Within hybrid DFT (HSE06), CrO (P42/mmc) is found to have a maximum magnetic moment on an individual atom of 2.89 μB, a saturation magnetisation μ_0M_s of 0.00 T and an energy of the lowest non-ferromagnetic order relative to the ferromagnetic state of -309 meV per magnetic atom.
β-chromic phosphate was studied in DFT (r2SCAN), where its maximum magnetic moment on an individual atom equals 2.39 μB, its saturation magnetisation μ_0M_s equals 0.00 T and its energy of the lowest non-ferromagnetic order relative to the ferromagnetic state equals -12 meV per magnetic atom. In the lab, CrPO4 (Cmcm) shows an ordered moment of 2.55 μB (for Cr, give or take 0.1, at 5 K, by neutron diffraction, on a powder).
FeVS2 (No. 164) was studied in DFT (r2SCAN), where its maximum magnetic moment on an individual atom equals 3.28 μB, its saturation magnetisation μ_0M_s equals 0.00 T and its energy of the lowest non-ferromagnetic order relative to the ferromagnetic state equals -172 meV per magnetic atom.
Within DFT (PBE), UScCoIr5 (P4/mmm) is found to have a maximum magnetic moment on an individual atom of 1.22 μB, a saturation magnetisation μ_0M_s of 0.00 T, an abs((N_↑ − N_↓)/(N_↑ + N_↓)) at E_F of 0.0 % and an energy of the lowest non-ferromagnetic order relative to the ferromagnetic state of -7 meV per magnetic atom.
TaV3B6C2 (P6/mmm) was studied in DFT (r2SCAN), where its maximum magnetic moment on an individual atom equals 1.19 μB, its saturation magnetisation μ_0M_s equals 0.12 T, its abs((N_↑ − N_↓)/(N_↑ + N_↓)) at E_F equals 5 % and its energy of the lowest non-ferromagnetic order relative to the ferromagnetic state equals -62 meV per magnetic atom.
HgVF4 (C2/m) was studied in r2SCAN+U (remark: the magnetic order is undecided), where its maximum magnetic moment on an individual atom equals 1.48 μB, its saturation magnetisation μ_0M_s equals 0.11 T and its energy of the lowest non-ferromagnetic order relative to the ferromagnetic state equals 0.0 meV per magnetic atom.
Sr3H5 (No. 193) was studied in DFT (r2SCAN), where its maximum magnetic moment on an individual atom equals 0.04 μB, its saturation magnetisation μ_0M_s equals 0.08 T, its abs((N_↑ − N_↓)/(N_↑ + N_↓)) at E_F equals 30 % and its energy of the lowest non-ferromagnetic order relative to the ferromagnetic state equals 6 meV per magnetic atom.
Within r2SCAN+U+rVV10, Mn2CrCl6 (No. 12) is found to have a maximum magnetic moment on an individual atom of 4.44 μB, a saturation magnetisation μ_0M_s of 0.36 T and an energy of the lowest non-ferromagnetic order relative to the ferromagnetic state of -14.4 meV per magnetic atom.